Formula  Symmetry  System  Functional  Remark  Calculated band gap [eV]  experimental value
ordered W₀.₅Mo₀.₅O₃  P2₁  -  HSE06@PBE  -  2.84  -
AgCo₂Ni  Pmm2  in the unit cell of RhCo₂Ni  PBE  -  0.00  -
ordered CuTe₀.₅Se₀.₅  P-6m2  -  HSEsol+SOC  -  0.00  -
HfNbN₂  P-1  -  PBEsol  -  0.00  -
ordered Mg₀.₅Zn₀.₅O  P-4m2  (001) biaxial strain, ε = +1.2%  GW (G0W0 from PBE)  -  3.57  Mg0.5Zn0.5O (alloy): band gap = 4.5 eV (film, metastable solid solution)
ordered Ge₀.₂₅Si₀.₇₅  P-4m2  (100) biaxial strain, ε = +2.4%  PBEsol  doubtful: the gap is so narrow that the bands may be crossed or inverted  0.08  -
InAl₅N₆  P3m1  -  HSE06@PBE  -  2.77  -
Ba₃P₆N₈O₆  P-3  under +3% shear between [1-100] and [11-20]  PBEsol  -  4.48  -
Co₂NBr  P-4m2  in the unit cell of Co₂NCl  r2SCAN  -  0.00  -
K2TaNbO6  R3m  -  PBE0@PBE  -  4.76  KTa0.5Nb0.5O3 (alloy): band gap = 3.6 eV
CuGaAsCl  I2₁2₁2₁  (100) biaxial strain, ε = -2.4%  PBE+D2  -  0.30  -
InLi₇O₄  C2/m  -  GW (G0W0 from PBEsol)  -  1.67  -
WMoAgAl₅  P4/mmm  (100) biaxial strain, ε = +1.2%  optB88-vdW  -  0.00  -
MnZnTe₂  Cm  -  HSE06  -  2.24  MnZnTe2 (alloy, F-43m): optical gap = 2.0 eV (UV-vis-NIR absorption edge)
HgZn₅Se₆  Pm  (001)-plane biaxial strain: +2%, cell clamped out of plane  r2SCAN  -  1.03  -
BST50  Amm2  (010) biaxial strain, ε = +0.5%  PBEsol  -  2.03  Ba0.5Sr0.5TiO3 (alloy, Pm-3m): optical gap = 3.2 eV (film, spin-coated at 8000 rpm on Si, annealed at 850 C, Tauc plot from reflectance)
Y₂GeMoS₈  I-4m2  (001) biaxial strain, ε = -3%  PBEsol  -  0.61  -
NbVW2  P2/m  P2/m order with 75% unlike pairs  PBEsol  -  0.00  -
PZT 50/50  P4mm  -  PBEsol  -  2.37  -
BaSrBi  I4/mmm  (001) biaxial strain, ε = +1%  LAK  -  0.00  -
Ba₂ZrPbO₆  P4/mmm  -  HSE06@PBE  -  3.25  -
SrAl₂SnO₆  I-42m  -  PBE+U  -  0.99  -
anatase-type zirconia  -  -  HSE06@PBE  -  5.89  ZrO2 (phase not stated): band gap = 5.8 eV
kyanite (Al2SiO5)  P-1  -  PBE+D3  -  5.35  band gap = 9.4 eV (kyanite, 300 K, normal-incidence specular reflectance)
Zr₂SC MAX phase  -  -  LDA  -  0.00  band gap = 0 eV (211 MAX phase, hexagonal, metallic, no gap)
SiCN₂H₅BrCl₂  Pmm2  pressurized to 2 GPa  r2SCAN  -  1.06  -
Zn₆S₅Te  P3m1  -  HSE06@PBE  -  1.03  -
Al2SeS  R3m  -  HSE06@PBE  -  1.99  -
magnesium silicon nitride  P3m1  in the unit cell of MgGeN₂  HSE06  -  2.27  unstrained MgSiN2 (Pna21): band gap = 5.6 eV (X-ray emission and absorption)
tin monoxide  Cmc2₁  -  HSE06@PBE  -  2.10  SnO (P4/nmm): band gap = 0.7 eV (indirect, approximate)
ordered Mg₀.₅Cd₀.₅F₂  Cmmm  (010) biaxial strain, ε = -1.5%  HSE06  -  6.53  -
In6P5As  R3  -  LDA  doubtful: the gap is so narrow that the bands may be crossed or inverted  0.08  -